According to PBEsol, a neutral Co-on-Si antisite (10-fold site) in CoAgSi4 [R-3m] (24-atom cell) has a density of states within about 0.4 eV of the Fermi level of 0.427 states/eV per atom.
According to GFN1-xTB (tight binding), the H_{i}^{×} defect in Ge5C [P3m1, trigonal] (24 atoms per supercell) has a density of states within about 0.4 eV of the Fermi level of 0.203 states/eV per atom.
At the AM05 level, the Pd_{Zn}^{×} defect in PdZnAl4 [I222, orthorhombic] ((100)-oriented, in-plane biaxial strain of -1.2%, supercell size 24 atoms) shows a density of states within about 0.4 eV of the Fermi level of 0.353 states/eV per atom.
According to r2SCAN+D4, the (11-20) ordered InP0.5As0.5 surface [R3m, rhombohedral] (8.5 Å thick film) has an electron affinity of 3.88 eV.
At the PBEsol level, a neutral Ta vacancy in Zr2TaCo2Si3 [Cmc21] (48-atom cell, from the pure elements) shows a formation energy of 3.46 eV.
According to PBEsol, ordered Ga0.5Al0.5Sb0.75P0.25 [P3m1, trigonal] has a computed band gap of 0.00 eV.
At the PBEsol level, the (010) ordered Ga0.4Al0.6 surface [C2/m, monoclinic] (10.3 Å thick film) (remark: doubtful: it includes the strain energy of another functional's geometry) shows a surface energy of 0.95 J/m².
According to PBEsol, the (001) LiAgF4 surface [P21/c, monoclinic] (8.1 Å thick film) has a mean distance to the nearest neighbour of 1.856 Å, a distance between the film's outermost nuclei of 7.256 Å and a shortest distance between two atoms of 1.789 Å.
According to PBEsol, the (110) NiSi2 surface [Fm-3m, cubic] (7.6 Å thick film) has a work function of 4.67 eV. In experiments on NiSi2 (Fm-3m), the work function is 5.03 eV.
At the LDA level, Ni3Sn2Bi2 [C2/m, monoclinic] shows a density of states within about 0.2 eV of the Fermi level of 0.459 states/eV per atom.
At the r²SCAN level, Ba2CaNSb [P4/mmm, tetragonal] (remark: doubtful: it includes the strain energy of another functional's geometry) shows an energy of mixing from Ca3NSb and Ba3NSb in the Pm-3m structure of 67.81 meV/atom.
At the PET-OMat-S (machine-learned potential) level, a (001)-oriented surface of rammelsbergite (NiAs2) [Pnnm, orthorhombic] (8.8 Å thick film) shows a surface energy of 0.96 J/m².
At the PBE level, the (010) SnPbSTe surface [Cm, monoclinic] (6.6 Å thick film) shows a mean distance to the nearest neighbour of 2.736 Å, a distance between the film's outermost nuclei of 4.602 Å and a shortest distance between two atoms of 2.546 Å.
At the PBE level, the (010) K2Au2GeSe4 surface [Fddd, orthorhombic] (14.0 Å thick film) shows an electron affinity of 3.73 eV.
According to PBE, the Si_{Cu}^{×} defect in ZrCuSiP [P4/nmm, tetragonal] (32 atoms per supercell) has a density of states within about 0.4 eV of the Fermi level of 0.302 states/eV per atom.
At the LDA level, the (11-20) wurtzite InSb surface (7.0 Å thick film) shows an ionization potential of 5.00 eV. In the lab, InSb (F-43m) shows an ionisation energy of 4.77 eV (photothreshold).
According to PBEsol, a freestanding sheet of Zr2VSe6 (remark: doubtful: it includes the strain energy of another functional's geometry) has a formation energy of -1.04 eV per atom.
At the PBE level, BaZrO3 [Cmmm, orthorhombic] (+0.8% biaxial strain in the (110) plane) shows a lattice constant a of 5.948 Å, a lattice constant b of 6.027 Å and a lattice constant c of 4.262 Å.
According to PBEsol, the Bi_{As} defect in SrCuNiAs2 [I-4m2, tetragonal] (substituted fraction x = 1/10) has a density of states within about 0.4 eV of the Fermi level of 0.424 states/eV per atom.
According to r2SCAN+D4, the (110) β-SrSi2 surface (14.0 Å thick film) (remark: doubtful: it includes the strain energy of another functional's geometry) has a surface energy of 0.81 J/m².
According to PBEsol, the (001) IrO2 surface [P42/mnm, tetragonal] (9.5 Å thick film) has a work function of 5.06 eV.
According to PBE, the N_{i}^{×} defect in ordered Zr0.5Ti0.5N [R-3m, rhombohedral] (28 atoms per supercell) has a largest shift of a host atom of 0.652 Å.
At the PBEsol level, InGa2Al3N6 [Cm, monoclinic] shows a volume of 11.5 Å³ per atom.
According to HSE06, wurtzite InN [P63mc, hexagonal] has a computed band gap of 0.57 eV. Experiment gives it a band gap of 0.7 eV (photoluminescence).